DFT results

zinc-blende CdTe, at 8 GPa; HSE06; calculated band gap 2.04 eV [experimental value: CdTe (zinc blende, F-43m) at ambient pressure: band gap 1.5 eV]
Hf2TaC3 (P-3m1); PET-OMAD-S (machine-learned potential); formation enthalpy -0.95 eV per atom
RuNbCN (R3m); LDA (remark: doubtful: the gap is so narrow that the bands may be crossed or inverted); calculated minimum direct band gap 0.325 eV
ZnO (F-43m); rigid-ion Morse (force field); volume per atom 11.7 Å^3/atom [experimental value: ZnO (P63mc): volume 11.80 Å³/atom (diffraction)]